First-principles data

Ni4Pd2InSn (Amm2)
functional: DFT (PBEsol)
V/N: 13.6 Å³/atom

tetragonal RbCaF3 (P4/mbm)
functional: DFT (r2SCAN)
V/N: 17.5 Å³/atom
experiment: RbCaF3 (Pm-3m): volume 17.56 Å³/atom (diffraction)

tetragonal YNi2Zn4 (I4/mmm)
functional: PET-OMat-S (machine-learned potential)
V/N: 14.9 Å³/atom

SnSiO4 (P63mc)
functional: MS2
V/N: 22.3 Å³/atom

monoclinic Ir2Co4Pt (C2)
functional: PET-OMat-S (machine-learned potential)
V/N: 12.6 Å³/atom

tetragonal Ba2As (I4/mmm)
functional: PET-OMAD-S (machine-learned potential)
V/N: 36.1 Å³/atom
experiment: volume 38.07 Å³/atom (diffraction)

monoclinic ordered Bi2Se0.5Te2.5 (C2/m)
functional: DFT (PBEsol)
V/N: 34.1 Å³/atom

SrAgCu2 (R3m)
functional: PET-MAD-S 1.6 (machine-learned potential)
V/N: 21.4 Å³/atom

cubic Ti2Ru6C (Fm-3m)
functional: DFT (PBEsol)
V/N: 13.0 Å³/atom

tetragonal Zr4Al (I4/m)
functional: EAM (force field)
V/N: 22.6 Å³/atom

cubic ScRhPtZn (F-43m)
functional: PET-MAD-S 1.6 (machine-learned potential)
V/N: 15.2 Å³/atom

V2Pd3 (P21/m)
functional: hybrid DFT (HSE06)
V/N: 14.0 Å³/atom